Computed values

ordered AlP₀.₅As₀.₅ (R3m, No. 160), biaxial ε_∥ = -2.4%, (112̄0) plane
functional: DFT (PBEsol)
remark: without LO-TO splitting
maximum zone-center phonon frequency (no LO-TO splitting): 438 cm^-1

ordered InP₀.₅Sb₀.₅ (P4̄m2, No. 115)
functional: DFT-LDA
remark: without LO-TO splitting
maximum zone-center phonon frequency (no LO-TO splitting): 290 cm^-1

MoS2, sheet
functional: RPBE
remark: without LO-TO splitting
maximum zone-center phonon frequency (no LO-TO splitting): 452 cm^-1

zinc-blende GaP (F-43m)
functional: DFT (PBEsol)
remark: without LO-TO splitting
maximum zone-center phonon frequency (no LO-TO splitting): 355 cm^-1
observed: highest zone-centre phonon 364.2 cm⁻¹ (far-infrared ellipsometry)

TiAl (P-6m2)
functional: PET-OMat-S (machine-learned potential)
remark: without LO-TO splitting
maximum zone-center phonon frequency (no LO-TO splitting): 353 cm^-1

ORbSeY (Pmm2, No. 25)
functional: MACE-MPA-0 (machine-learned potential)
remark: doubtful: it relaxed to a cell whose proportions differ from the given one's by over 8%; without LO-TO splitting
maximum zone-center phonon frequency (no LO-TO splitting): 391 cm^-1

Ga₂InN₃ (I4̄m2, No. 119), biaxial ε_∥ = +1%, (001) plane
functional: DFT (PBEsol)
remark: without LO-TO splitting
maximum zone-center phonon frequency (no LO-TO splitting): 631 cm^-1

Rb2ZrCl6 (Fm-3m), on the lattice of Cs2ZrCl6
functional: DFT (PBE)
remark: without LO-TO splitting
maximum zone-center phonon frequency (no LO-TO splitting): 307 cm^-1

SnZnTe2, sheet, -1.5% biaxial strain in its plane
functional: DFT (PBEsol)
remark: without LO-TO splitting
maximum zone-center phonon frequency (no LO-TO splitting): 220 cm^-1

ordered GaP₀.₅Sb₀.₅ (R3m, No. 160)
functional: DFT (PBEsol)
remark: without LO-TO splitting
maximum zone-center phonon frequency (no LO-TO splitting): 342 cm^-1

GeMgN₂ (P3m1, No. 156), biaxial ε_∥ = +1%, (0001) plane
functional: PET-OMAD-S (machine-learned potential)
remark: without LO-TO splitting
maximum zone-center phonon frequency (no LO-TO splitting): 800 cm^-1

Fe₂NiPt (I4/mmm, No. 139)
functional: SevenNet-0 (machine-learned potential)
remark: without LO-TO splitting
maximum zone-center phonon frequency (no LO-TO splitting): 214 cm^-1